LaSnSbO6 (P312, No. 149); HSE06; theoretical bandgap 5.0 eV
KAu(SH)2 (C2, No. 5); an optimally tuned hybrid with spin-orbit coupling; theoretical bandgap 5.5 eV
TmHg4Tl3 (Im-3m, No. 229); r2SCAN; formation enthalpy -0.1 eV per atom
bismuth antimonide (R3m, No. 160); r²SCAN+D4; formation enthalpy 0.0 eV per atom
CaPtSn (I41md); the learned potential PET-MAD, at its own relaxed structure and not DFT's; equilibrium volume predicted by a machine-learned interatomic potential 25.50 A^3/atom; formation energy from a machine learning potential at its own optimized geometries -0.854 eV per atom; machine-learned force field energy above the hull of competing phases at MLFF-optimised geometries 137 meV atom⁻¹
PbMgTeO6 (P312, No. 149); HSE06; theoretical bandgap 1.5 eV
NaSrRh4B4 (F222, No. 22); linear response in r²SCAN; electron-phonon coupling constant λ 0.27
ZrNi2Al5 (I4/mmm, No. 139); r2SCAN; intrinsic resistivity at 300 K 14 μΩ·cm
MgSn2(BO3)2 (P-3, No. 147); r²SCAN+rVV10; mass per unit volume 4.25 g/cm3; E_coh 5.80 eV per atom
Zn2Al2SbN5 (C2); r2SCAN; formation enthalpy -0.6 eV per atom
Zr2SiSb3 (P-4m2, No. 115); r2SCAN; magnetization M 0.0 Bohr magnetons per atom
RbHI2 (I4/mcm, No. 140); HSE06; theoretical lowest direct bandgap 4.84 eV
PbLa2S4 (P-4, No. 81); r²SCAN+rVV10 (remark: without LO-TO splitting); highest optical phonon frequency at Γ 280 cm⁻¹
Rb2AtI6Br (P1, No. 1); HSE06; theoretical bandgap 2.3 eV
TlSe-type thallium indium diselenide; r²SCAN+rVV10; mh* along the heaviest direction 1.64 m_0; energy separation to the next band at the valence band maximum 0.98 eV; closest approach in energy of the next band to the lowest conduction band in the vicinity of the CBM 1.43 eV; smallest separation ΔE_min to the next band for near-edge hole states 0.93 eV; absolute CBM offset between spin channels 0.00 eV; magnitude of the exchange splitting of the valence band edge 0.00 eV
Ti2Ni3Ge (P63/mmc); r2SCAN; largest atom-resolved magnetic moment 0.65 Bohr magnetons; saturation magnetic polarisation Js 0.28 T; absolute spin polarisation at the Fermi level 51 %; FM stabilisation energy against the most favourable competing order 13 meV per magnetic atom
Nb5Sb4 (I4/m, No. 87); r²SCAN, for the best-conducting or the mean polarisation; ħω_p of the lowest plasmon (most conductive polarisation or polarisation average) 19.02 eV
barium calcium carbonate (R-3, No. 148); r2SCAN; high-frequency dielectric constant ε∞ (r2SCAN) 2.64
LiAuSe (Cmme, No. 67); r²SCAN+rVV10; wavenumber of the lowest optical phonon at the Γ point 18 cm⁻¹; highest optical phonon frequency for q → 0 including the nonanalytic term 400 cm⁻¹
NaZrS2 (R-3m, No. 166); r²SCAN+rVV10; photon-energy span of the optically clear window above the lowest-lying plasmon mode 0.75 eV; spectral width of the hyperbolic region 1.18 eV; C*ab 26; L* value 42; a* 1; b* -26
lutetium arsenate (I41/amd, No. 141), temperature: 300; Boltzmann equation in PET-MAD, on a structure that the potential relaxed and DFT didn't; relative coherence contribution to the lattice thermal conductivity at 300 K (BTE, machine-learned potential) 3 %; Γ_4ph/Γ_total of heat-carrying modes (300 K, BTE, ML potential) 5 %; thermal-conductivity-weighted median phonon mean free path at 300 K from the BTE with a machine-learning interatomic potential 48.3 nm
Al2TeS4 (C2/m, No. 12); r²SCAN+rVV10; formation enthalpy -0.8 eV per atom
NH4Cl3 (R3m, No. 160); r2SCAN; mass per unit volume 1.84 g/cm3; energy relative to the most stable decomposition products 46 meV atom⁻¹; E_coh 2.76 eV per atom
Cs2InCl4 (C2/m, No. 12); r2SCAN; high-frequency dielectric constant ε∞ (r2SCAN) 3.22
half-Heusler LuNiSb; Boltzmann equation in r²SCAN; average κL (r2SCAN, 300 K) 11.3 W m⁻¹ K⁻¹ [measured: thermal conductivity = 5.9 W/(m K) (polycrystal, 300 K, less the electrons' part, laser flash)]
RhPb2 (I4/mmm, No. 139); PBEsol; Allen–Dynes logarithmic average frequency 5.1 meV; intrinsic London penetration depth 68 nm; clean-limit coherence length 27 nm; superconducting gap anisotropy on the Fermi surface 65 %; λ⟨ω²⟩ 76 meV²
NaCuGe4Te5 (I-4, No. 82); r2SCAN; magnetization M 0.0 Bohr magnetons per atom
plumbic chloride (P-43m, No. 215); r²SCAN+rVV10; formation enthalpy -0.8 eV per atom
Lu4YNiCu2 (P4/mmm, No. 123); a learned potential, on a structure that the potential relaxed and DFT didn't; volume of the MLFF-optimized structure without DFT optimization 21.63 A^3/atom; E_f (MLIP energy and geometry, not DFT-relaxed) -0.227 eV per atom; energy relative to competing phases from a machine-learning potential, on a geometry optimized with the potential but not with DFT 33 meV atom⁻¹
zirconium oxysulfide (R-3m, No. 166); r2SCAN; magnetization M 0.0 Bohr magnetons per atom
NaMnP (P4/nmm, No. 129); HSE06; theoretical bandgap 1.7 eV
thorium nitride bromide (P4/nmm, No. 129); r²SCAN+D4; static relative permittivity 20